| Formula | Space group | Case | Theory | Remark | Result | measured |
|---|---|---|---|---|---|---|
| LiCl | P63mc | - | PET-OMat-S (machine-learned potential) | without LO-TO splitting | top optical phonon 369 cm⁻¹ | LiCl (Fm-3m): highest zone-centre phonon 201 cm⁻¹ (film, far-infrared transmission) |
| TaRuNiAl | No. 99 | - | DFT (PBEsol) | - | density 11.08 g/cm³; mean distance to the nearest neighbour 2.578 Å; lattice constant a 3.007 Å; lattice constant c 6.094 Å; mean distance from the Ni site to its 14 nearest neighbours 2.781 Å | - |
| ordered In0.25Ga0.5Al0.25Se | No. 156 | (0001) in-plane biaxial strain of -2% | DFT-LDA | - | mean electron mass 0.45 electron masses | - |
| Si4GeC2Sn | Pm | +3% biaxial strain in the (100) plane | DFT (PBEsol) | - | calculated band gap 0.00 eV | - |
| Ti4CrN5 | I4/m | - | SevenNet-l3i5 (machine-learned potential) | - | volume 9.5 Å³ per atom | - |
| ordered GaTe0.25Se0.625S0.125 | No. 156 | - | PET-MAD-S 1.6+D3(BJ) (machine-learned potential) | - | shear modulus (Hill average) 19.35 GPa; Young's modulus (Hill average) 48.23 GPa; elastic constant C11 91.97 GPa; elastic constant C12 23.82 GPa; elastic constant C13 10.25 GPa; elastic constant C33 40.21 GPa | - |
| ordered YSc0.5Al0.5N2 | No. 166 | - | PET-OMat-S (machine-learned potential) | - | lowest optical phonon at the zone centre (negative if imaginary) 97.85 cm⁻¹ | - |
| HgGeTe2 | - | freestanding sheet, ε_biax = +2.4% in plane | DFT-LDA | doubtful: the gap is so narrow that the bands may be crossed or inverted | calculated smallest direct gap 0.366 eV | - |